r2SCAN+D3(BJ) run on PbSnI6 (R3) finished: calculated electronic band gap = 0.80 eV
r²SCAN run on GaIn2Te2S2 (Pm), +3% uniaxial strain along [100] finished: density of states within about 0.4 eV of the Fermi energy = 0.243 states/eV per atom
LDA run on InGa2AlSb4 (Cm) finished: V/N = 29.7 Å³/atom
PBE run on SnSrNa2O4 (P-6m2) finished: calculated minimum direct band gap = 1.167 eV
PBEsol run on MnPt (R-3m) (remark: not the ground state) finished: density of states within about 0.2 eV of the Fermi energy = 1.014 states/eV per atom, average Fermi velocity = 3.665 10⁵ m/s, spin polarization around the Fermi energy = 11.02 %, Voigt–Reuss–Hill shear modulus = 61.72 GPa, E_Hill = 165.9 GPa, max. atomic spin moment ms = 3.543 μ_B [measured: MnPt (P4/mmm): ordered moment 4.3 μB (for Mn, neutron diffraction)]
SevenNet-0 (machine-learned potential) run on ordered MgSe0.75Te0.25 (Cm) (remark: without LO-TO splitting) finished: ω_max(Γ) = 267 cm^-1
PET-OMat-S (machine-learned potential) run on Sn2Co3Ag3 (R-3m) (remark: without LO-TO splitting) finished: ω_max(Γ) = 198 cm^-1
PBEsol run on LiSbSe2 (Cm) finished: heat of formation = -0.63 eV/atom
revTPSS run on LaB12Si (P4/mmm) finished: density of states within about 0.4 eV of the Fermi energy = 0.138 states/eV per atom
PET-OMat-S (machine-learned potential) run on Ru3RhCo2Al6 (Cmmm), +0.8% biaxial strain in the (001) plane finished: V/N = 13.1 Å³/atom
PBEsol run on Hf3ZrNb2N6 (P3m1) finished: heat of formation = -1.79 eV/atom
PW91 run on GeO2 (I41/amd) finished: V/N = 10.9 Å³/atom [measured: GeO2 (P42/mnm): volume 9.21 Å³/atom (diffraction)]
PBEsol run on Sn2PtFeLa (I-4m2) finished: net spin moment = 0.52 μ_B/atom
PBE run on Cu2NiPt (C2/m) finished: bulk modulus K = 184 GPa
r²SCAN run on Cu2SiP2 (Pmmm) finished: largest Cu–ligand distance in the first coordination shell = 2.617 Å
PBEsol run on rutile VO2 (P42/mnm), +1.6% biaxial strain in the (001) plane (remark: doubtful) finished: spin polarization around the Fermi energy = 74.38 %, energy relative to the unstrained structure = 6.407 meV atom⁻¹